compound; space group; case; functional; result; measured
beta-lithium iron phosphate; -; neutral O monovacancy (3-fold site), supercell of 28 atoms; r2SCAN+rVV10; "computed widest gap near the Fermi level 0.654 eV; computed gap between filled and empty levels 0.654 eV"; -
BaAs3; #12; -; HSE06; "density 5.342 g/cm³; mean distance to the nearest neighbour 2.644 Å; lattice constant a 12.03 Å; lattice constant b 8.065 Å; lattice constant c 5.052 Å; β of the conventional cell 113.3 °"; a = 10.162 Å (quoted crystal data, on the paper's own axes)
Ta2W3S5Se5; Cm; neutral S vacancy (site 2 of 5), 30-atom cell; HSE06+D3(BJ); density of states within about 0.4 eV of the Fermi level 0.187 states/eV per atom; -
TiW3N4; #44; (100) slab, 7.1 Å thick layer; r²SCAN; density of states within about 0.2 eV of the Fermi level 0.460 states/eV per atom; -
Sc3AsTe2; #15; (010) slab, 18.0 Å thick layer; PBEsol; surface energy 1.23 J/m2; -
Mo2Co2Ni3Si8; #160; -; HISS; density of states within about 0.4 eV of the Fermi level 0.279 states/eV per atom; -
SrTeO4; Pbcn; (001) surface, 7.6 Å film; PBEsol; electron affinity 4.50 eV; -
SrPd2Sb; #62; (100) slab, 3.9 Å thick layer; PBEsol; computed band gap 0.00 eV; -
TaRuRhGe; #119; -; PBEsol; "elastic constant C13 202.3 GPa; elastic constant C33 381.6 GPa; elastic constant C44 56.00 GPa; Poisson's ratio (Hill average) 0.401"; -
Pd2Au5Ag2; #12; -; HSE06; density of states within about 0.2 eV of the Fermi level 0.258 states/eV per atom; -
La2Ni3Ge; #187; (11-20) slab, 8.2 Å thick layer; HISS; computed band gap 0.00 eV; -
YSc2InN4; Imma; (110) surface, 6.9 Å film; PBEsol; surface energy 1.10 J/m2; -